DFT results

formula	space group	system	experimental value	method	remark	result
tetragonal ordered Sc0.5Al0.5N	P-4m2, No. 115	(110) biaxial strain, ε = +2%	-	PET-MAD-S 1.6+D3(BJ) (machine-learned potential)	-	energy difference ΔE with respect to the unstrained lattice 5.310 meV/atom; average in-plane stress (tensile positive) 3.219 GPa
tetragonal NaMgTlF4	I4mm, No. 107	-	-	HSE06+BSE	-	lowest direct exciton binding energy 0.966 eV; lowest bright exciton energy 3.828 eV; refractive index n at 589 nm with electron-hole interaction 1.833
rhombohedral CuGePSe	R3m, No. 160	-	-	HSE06 hybrid DFT	without LO-TO splitting	highest Γ-point phonon frequency 390 1/cm
trigonal ordered ZnS0.8Te0.2	P3m1, No. 156	-	-	HSE06 hybrid DFT	-	theoretical E_g (direct) 1.109 eV
rhombohedral Li2HfCl6	R-3, No. 148	under uniaxial strain of -2% in the [11-20] direction	-	HSE06+D3	-	lowest zone-center optical phonon frequency (negative if imaginary) 87.01 1/cm
tetragonal RbLi2VO4	I-42m, No. 121	-	-	LMBJ	-	m_e* 5.90 m_e
trigonal InAlWO6	P-31c, No. 163	(0001) biaxial strain, ε = +1%	-	SCAN+rVV10	-	energy difference ΔE with respect to the unstrained lattice 2.608 meV/atom; average in-plane stress (tensile positive) 3.684 GPa
beta-Ge3N4	-	[1-100]–[11-20] shear strain: +3.6%	-	r2SCAN meta-GGA	-	avg. NN distance r_NN 1.834 angstrom; shortest bond length from Ge to its first coordination sphere 1.829 angstrom; longest Ge–neighbour distance in the first coordination sphere 1.851 angstrom
orthorhombic YCo2B2	Fddd, No. 70	-	YCo2B2 (I4/mmm): volume = 11.84 Å³/atom (diffraction)	SevenNet-l3i5 (machine-learned potential)	-	mean atomic volume 12.2 Å3/atom
L10 AuCu	P4/mmm	-	-	N12	without LO-TO splitting	highest Γ-point phonon frequency 199 1/cm
rhombohedral SnVS4	R3m, No. 160	-	-	DFT-LDA	doubtful: it relaxed to a cell whose proportions differ from the given one's by over 8%	mean atomic volume 17.8 Å3/atom
rhombohedral Sr2Au3Ge	R-3m, No. 166	-	-	DFT (PBEsol)	-	lowest zone-center optical phonon frequency (negative if imaginary) 42.53 1/cm
Ca2OPo	P4/nmm	-	-	GAM	without LO-TO splitting	highest Γ-point phonon frequency 397 1/cm
tetragonal AgPtNiZn	I-4m2, No. 119	at the lattice parameters of MgPtNiZn	-	HSE06 hybrid DFT	-	N(E) within ~0.2 eV of E_F 0.246 states/eV per atom; spin polarisation in the vicinity of the Fermi level -8.04 %; maximum local spin moment 0.934 Bohr magnetons
orthorhombic WAu	Cmme, No. 67	-	-	r2SCAN meta-GGA	-	mean atomic volume 16.6 Å3/atom
trigonal ordered MgBeS0.5Se1.5	P3m1, No. 156	-	-	evGW@r²SCAN	-	theoretical bandgap 5.03 eV
tetragonal NaBiOTe	P4/nmm, No. 129	-	-	r2SCAN meta-GGA	-	directional harmonic mean hole mass ⟨1/m_h*⟩⁻¹ 0.548 m_e
hexagonal YPt2Al	P63/mmc, No. 194	-	-	vdW-DF	-	N(E) within ~0.2 eV of E_F 0.494 states/eV per atom
triclinic CsVOBr3Cl	P1, No. 1	at the lattice parameters of RbVOBr3Cl	-	rVV10	-	theoretical E_g (direct) 0.936 eV
monoclinic ordered HgS0.75Se0.25	Cm, No. 8	-	-	r²SCAN+rVV10	-	ΔE_f -0.24 eV per atom
GaNbO4	C2/m	-	-	HSE06 hybrid DFT	-	theoretical bandgap 5.12 eV
WMoIrRh	Pmmm	-	-	DFT (PBEsol)	-	lowest zone-center optical phonon frequency (negative if imaginary) 120.5 1/cm; electron-phonon coupling strength λ 0.335; mean free path of electrons at 300 K 12.90 nm
orthorhombic VTi3C4	Cmmm, No. 65	-	-	r2SCAN meta-GGA	-	electron-phonon resistivity at 300 K 25.5 micro-ohm cm
tetragonal CsCd4P3	P4/mmm, No. 123	-	-	DFT (PBEsol)	-	elastic stiffness coefficient c13 16.39 GPa; elastic stiffness coefficient c33 43.79 GPa; elastic stiffness coefficient c44 11.48 GPa; Poisson's ratio (Hill) 0.273; polycrystalline longitudinal sound velocity 3.214 km/s; S-wave velocity of the polycrystalline material 1.796 km/s
B2NP	I-42d	-	-	PET-MAD-S 1.6 (machine-learned potential)	-	elastic stiffness coefficient c44 253.5 GPa; Poisson's ratio (Hill) 0.143; empirically estimated Vickers hardness 33.63 GPa; polycrystalline longitudinal sound velocity 12.91 km/s; S-wave velocity of the polycrystalline material 8.334 km/s; elastic Debye temperature θ_D 1328 K
MnP-type CoAs	-	-	-	r²SCAN+rVV10	-	N(E) within ~0.4 eV of E_F 0.539 states/eV per atom
rhombohedral HgZn2In2O6	R3m, No. 160	-	-	MACE-MPA-0 (machine-learned potential)	-	ΔE_f -1.35 eV per atom
tetragonal SrClBr	P4/nmm, No. 129	-	-	r2SCAN meta-GGA	-	average high-frequency dielectric constant 2.944; long-wavelength index of refraction (isotropic average) 1.716; birefringence Δn (n_e − n_o) -0.009
monoclinic Cu2CdSiSe2Te2	C2, No. 5	-	-	MACE-MPA-0 (machine-learned potential)	-	mean atomic volume 26.0 Å3/atom
BaWF6	R-3m	-	-	r2SCAN meta-GGA	doubtful: a missing or small moment may come from starting with too little spin, or none	ΔE_f -3.13 eV per atom
orthorhombic CdSnPAs	I212121, No. 24	+2% biaxial strain parallel to (100), zero out-of-plane strain	-	DFT (PBEsol)	without LO-TO splitting	highest Γ-point phonon frequency 300 1/cm
tetragonal AgGaSi5	P4/mmm, No. 123	at the lattice parameters of AgGaAl5	-	rev-vdW-DF2	-	theoretical bandgap 0.00 eV